Calculated properties

- HfWO4 [P4/mmm]: DFT-PBE atomic volume 10.5 A^3/atom
- Ag1 F1 O1 Sr1 [P4/nmm]: revPBE+D3 calculated band gap 0.43 eV
- CoPSe3 [R-3]: rev-vdW-DF2 atomic volume 19.8 A^3/atom
- CaSrHf2O6 [Pmm2]: DFT-PBE CBM effective mass 0.65 m_e
- cubic LaTiO3, at 4 GPa: DFT-PBEsol electronic density of states near the Fermi level (within about 0.2 eV) 0.383 states/eV per atom
- inverse trirutile Cr2WO6 [P42/mnm], spins alternating (100) planes: DFT-r2SCAN highest spin moment of any atom 2.712 Bohr magnetons; vs experiment: Cr2WO6 (P42/mnm): ordered moment 2.14 μB (for Cr, 4.2 K)
- orthorhombic SiSe2, +1% biaxial strain in the (100) plane: rev-vdW-DF2 atomic volume 28.0 A^3/atom; vs experiment: unstrained SiSe2 (Ibam): volume 28.28 Å³/atom (diffraction)
- PdInSn [P3m1]: PET-OMat-S (machine-learned potential) atomic volume 22.2 A^3/atom
- Pb2SnCd2S5 [R3m]: DFT-PBEsol atomic volume 22.8 A^3/atom
- Au3 Ga3 Hf2 [Amm2]: DFT-PBEsol enthalpy of formation -0.43 eV atom⁻¹
- rock-salt HfC [Fm-3m], -3% biaxial strain in the (001) plane: RPBE wavenumber of the lowest-lying optical phonon at the Brillouin zone centre (negative if imaginary) 366.4 cm^-1
- HfSi [Cmmm], on the lattice of TiSi: DFT-PBEsol polycrystalline transverse sound velocity 2.927 km/s, Debye temperature (elastic) 404.3 K
- Cu2 In1 O4 Sc1 [P2/m]: LAK CBM effective mass 0.64 m_e
- In1 N4 Sc2 Y1 [I4/mmm], -2.4% uniaxial strain along [110]: DFT-HSE06 calculated band gap 1.56 eV
- C1 N1 Ti2 [Cmmm], +1.5% shear strain between [100] and [010]: DFT (LDA) calculated band gap 0.00 eV
- Al3 As2 Ga3 Sb4 [Cm]: PBE+D3(BJ) (remark: doubtful: so small a gap may close between the k-points) calculated band gap 0.05 eV
- O4 Si1 Sn1 [P21]: DFT-PBEsol calculated direct band gap 2.576 eV
- Ba1 Cd2 Sb2 [P-3m1], on the lattice of BaCd2As2: DFT-r2SCAN second-order elastic constant C33 108.0 GPa, second-order elastic constant C44 4.72 GPa, Poisson's ratio (Voigt–Reuss–Hill average) 0.419
- C1 Ti1 W1 [P3m1], at 5 GPa: DFT-PBEsol volumetric strain -1.854 %
- Ca2 Fe1 In2 O6 [C2/m]: PBE+U highest spin moment of any atom 4.160 Bohr magnetons
- As2 Ba2 Ca1 [Cmc21]: MACE-MPA-0 (machine-learned potential) wavenumber of the lowest-lying optical phonon at the Brillouin zone centre (negative if imaginary) 49.53 cm^-1
- Ge1 Ti1 [Fm-3m]: MACE-MPA-0 (machine-learned potential) atomic volume 17.0 A^3/atom
- B1 Ga2 N4 Sb1 [P-6m2], on the lattice of Ga2AlBN4: RPBE electronic density of states near the Fermi level (within about 0.2 eV) 0.187 states/eV per atom
- Hf1 Pt6 Si6 [P6/mmm]: DFT-PBEsol (remark: doubtful) electronic density of states near the Fermi level (within about 0.4 eV) 0.460 states/eV per atom